Calculated properties

| Formula | Symmetry | Case | Functional | Average volume per atom [Å3/atom] | measured |
|---|---|---|---|---|---|
| triclinic CuTiBr₆ | P1̄ | - | r²SCAN+rVV10 | 30.9 | - |
| NaCaYF6 | P3 | - | DFT (r2SCAN) | 12.1 | - |
| rhombohedral LiEuS₂ | R3̄m | - | DFT (r2SCAN) | 21.4 | - |
| La3PI3 | P-31m | - | r²SCAN+rVV10 | 37.3 | La3PI3 (I4132): volume = 34.27 Å³/atom (diffraction) |
| hexagonal Zr₂SiC | P6₃/mmc | - | DFT (r2SCAN) | 16.2 | - |
| hexagonal Ti₆Si₂B | P6̄2m | - | DFT-PBE | 14.7 | volume = 14.86 Å³/atom (diffraction) |
| orthorhombic HfMoSi | Pnma | no spin | DFT-PBE | 16.6 | - |
| cubic Ti₈H₉ | Fm3̄m | - | DFT (r2SCAN) | 9.4 | - |
| orthorhombic GdRuC₂ | Cmcm | - | DFT (r2SCAN) | 13.2 | - |
| monoclinic NaAuTaTe₃ | P2₁/m | - | DFT (r2SCAN) | 27.1 | - |
| TlV2O5 | Pmmn | - | DFT (r2SCAN) | 15.2 | - |
| Cs2NbVBr6 | Pmma | - | r²SCAN+U+rVV10 | 31.1 | - |